First-principles data

Q: What does DFT-HSE06 give for hafnon (hafnium(IV) silicate) (-1% biaxial strain in the (100) plane) (remark: doubtful: the k-points may have missed a band edge, or a crossing of bands)?
A: The calculated minimum vertical band gap is 7.660 eV.

Task: estimate the DFT-HSE06 result for MnP-type nickel monosilicide in Pnma, no. 62 (-2% uniaxial strain along [100]) (remark: without LO-TO splitting).
Answer: highest optical phonon frequency at Γ 421 1/cm
As measured, NiSi (Pnma) has a highest zone-centre phonon of 398 cm⁻¹ (film, Raman scattering at room temperature).

Task: estimate the DFT-HSE06 result for AlInRaTe4 in I222, no. 23 (+2.4% uniaxial strain along [100]).
Answer: cell length a 7.124 Å, cell length b 8.707 Å, unit cell dimension c 8.822 Å, density ρ 5.330 g/cc, ⟨dNN⟩ 2.822 Å and minimum first-shell distance around Ra 3.707 Å

Q: What does DFT-PBEsol give for Cu2SnSb in R-3m?
A: The DOS near EF (about ±0.2 eV) is 0.406 states/eV per atom, the avg. Fermi velocity vF is 11.25 10⁵ m/s, the Drude plasma energy ħω_p averaged over directions is 8.988 eV, the in-plane Drude plasma frequency is 8.455 eV, the c-axis Drude plasma frequency is 9.967 eV and the (ρλ)_avg over directions is 7.517 10⁻¹⁶ Ω m².